* YInO3 in R3c, cerium-on-indium substitution, 12.5% Ce: GGA-PBEsol (remark: doubtful: the moment doesn't fit the electron count, so bands are partly filled on this k-mesh) total spin magnetic moment of the cell 0.570 Bohr magnetons, maximum spin magnetic moment on a single atom 0.586 Bohr magnetons
* CuSe2 in Pnnm, (010) surface, 6.1 Å film: r²SCAN work function 5.31 eV
* MgCuSn in F-43m, neutral Sn vacancy, 24-atom cell: r²SCAN average DOS within approximately ±0.4 eV of the Fermi level 0.345 states/eV per atom
* defect chalcopyrite HgGa2S4, zinc-on-mercury substitution, 1 in 5: DFT-LDA calculated widest gap in the density of states around E_F 1.435 eV, calculated HOMO-LUMO gap 1.435 eV; vs expt.: undoped HgGa2S4 (I-4): band gap 2.79 eV